DFT results

* (010) TiTaNbMo3 surface (Cmm2, no. 35), 4.5 Å film: GGA-PBE mean density of states in a window of roughly ±0.2 eV centred on E_F 1.048 states/eV per atom
* Sn3H, 2D form: MS2 mean density of states in a window of roughly ±0.2 eV centred on E_F 0.020 states/eV per atom
* CsFeS2 (Imm2, no. 44), P_{S} (6-fold site), 1 in 16: B3LYP calculated E_LUMO − E_HOMO 1.074 eV, total spin magnetic moment of the cell 1 Bohr magnetons, maximum local spin moment 3.436 Bohr magnetons
* D03-ordered Fe3Al: LDA magnetic moment 1.43 μ_B/atom; vs observed: saturation moment per atom 1.3 μB
* ordered Ge0.25Si0.75 (P-4m2, no. 115), Sb_{Ge}, 1 in 8: LDA (remark: doubtful: it includes the strain energy of another functional's geometry) substitution energy 0.92 eV
* (11-20) NiCuIn surface (P3m1, no. 156), 6.3 Å film: GGA-PBE average distance from each atom to its closest neighbor 2.585 Å, z_max − z_min of the slab's atomic positions 4.774 Å, shortest interatomic contact 2.526 Å
* ordered Ga0.5In0.5N (P3m1, no. 156), N_{i} (q = 0), 36-atom cell: GGA-PBEsol maximum displacement of a host atom from its unrelaxed position 0.556 Å
* ordered Si0.5Ge2.5N4 (Pm, no. 6), Si_{Ge} (q = 0) (site 1 of 5), 28-atom cell: SCAN calculated largest energy gap near the Fermi level 3.004 eV, calculated E_LUMO − E_HOMO 3.004 eV
* (11-20) ordered Sc0.5Ga0.5N surface (P3m1, no. 156), 10.2 Å film: PET-OMat-S (machine-learned potential) surface energy 1.28 J/m2
* Ge2SiN4 (Cc, no. 9), N_{i} (q = 0), 28-atom cell, from the pure elements: RPBE (remark: doubtful: it includes the strain energy of another functional's geometry) ΔE_f 3.98 eV
* Ga3Al2P5 (Cm), neutral P vacancy (site 2 of 5), 30-atom cell, from the pure elements: GGA-PBE (remark: doubtful: it includes the strain energy of another functional's geometry) ΔE_f 3.82 eV
* ordered InSe0.5S0.5 (Cm, no. 8): PBE+D3(BJ) average interlayer distance d 8.162 Å
* (001) β-SnTe surface, 12.5 Å film: LDA+SOC (remark: doubtful: it includes the strain energy of another functional's geometry) surface energy 0.29 J/m2
* (001) WMo2Si6 surface (C222, no. 21), 13.2 Å film: GGA-PBEsol work function Φ 4.25 eV
* (100) ordered PdGe0.5Si0.5 surface (P2_1, no. 4), 14.8 Å film: r²SCAN work function Φ 4.64 eV
* (100) TlGaSe2 surface (I4/mcm, no. 140), 15.6 Å film: LDA ionization energy 5.63 eV
* ordered Ta0.75Nb0.25 (Fm-3m, no. 225): GGA-PBEsol mean density of states in a window of roughly ±0.4 eV centred on E_F 1.298 states/eV per atom, isotropic shear modulus μ (Hill approximation) 61.30 GPa, polycrystalline Young's modulus (Hill) 167.0 GPa, highest Gamma-point phonon wavenumber of the calculated cell 191.7 1/cm, ΔE_mix vs. Im-3m Nb and Im-3m Ta 1.530 meV atom⁻¹
* MoP (Amm2, no. 38), Mo_{i} (q = 0), under +2% of biaxial strain in the (10-10) plane, 32-atom cell, P-rich: MS2 (remark: doubtful: it includes the strain energy of another functional's geometry) ΔE_f 7.61 eV
* Rb2Sn2O3 (R-3m, no. 166): MACE-MPA-0+D3(BJ) (machine-learned potential) cell volume per atom 23.8 Å³ per atom; vs observed: volume 23.07 Å³/atom (diffraction)
* (110) chalcopyrite MgSiAs2 surface, 6.3 Å film: r²SCAN electron affinity 4.73 eV
* MoTe4Br (P-1, no. 2), Sb_{Te} (site 1 of 4), 1 in 16: GGA-PBEsol (remark: doubtful: it includes the strain energy of another functional's geometry) substitution energy 0.77 eV
* TlCl (Fm-3m, no. 225), Te_{Cl}, 1 in 16: GGA-PBE lattice constant a 6.534 Å, average bond length at the dopant site (6 nearest neighbors) 3.324 Å, change in average atomic volume 0.265 %
* CuPt-ordered InSb0.5As0.5: GGA-PBEsol cell volume per atom 31.4 Å³ per atom
* In3GaSb4 (P-43m): LDA bulk modulus 49 GPa
* PtNiGeSi (Pmn2_1, no. 31): PET-OMat-S (machine-learned potential) (remark: without LO-TO splitting) highest optical phonon frequency at Γ 350 1/cm
* B3P2N (Cmc2_1, no. 36): MACE-MPA-0 (machine-learned potential) isotropic shear modulus μ (Hill approximation) 88.40 GPa, polycrystalline Young's modulus (Hill) 222.8 GPa, highest Gamma-point phonon wavenumber of the calculated cell 565.5 1/cm, mixing energy relative to BN and BP in the P63mc structure 379.9 meV atom⁻¹, VRH Poisson's ratio 0.260, Vickers hardness (empirical model) 13.35 GPa
* MnGa, (110)-oriented slab, about 9 Å thick ({100} on the underlying cubic axes), with Al for the outermost Ga: LDA average distance from each atom to its closest neighbor 2.525 Å, thickness excluding van der Waals radii 7.720 Å, separation between a replacement atom and the closest atom in the rest of the thin film 2.570 Å
* TaMoSSe3 (P3m1), neutral Mo vacancy, 24-atom cell: PBE+D3(BJ) average outward displacement of the defect's nearest neighbors 0.008 Å, maximum displacement of a host atom from its unrelaxed position 0.107 Å
* Hg3AsSe3SI (P63mc), sheet, 3 layers: r2SCAN+D3(BJ) average distance from each atom to its closest neighbor 2.510 Å, thickness excluding van der Waals radii 13.51 Å, average interlayer distance d 5.027 Å
* ordered Mg0.5Cd0.5Ag (Fm-3m, no. 225): LDA mean density of states in a window of roughly ±0.2 eV centred on E_F 0.252 states/eV per atom, mean Fermi velocity ⟨v_F⟩ 14.12 10⁵ m/s
* (111) L12 Fe3Ni surface (Pm-3m, no. 221), 6.0 Å film: GGA-PBEsol (remark: doubtful) magnetic moment 2.15 μ_B/atom
* (001) FeCo2 surface (I4/mmm, no. 139), 21.3 Å film: LDA calculated E_gap 0.00 eV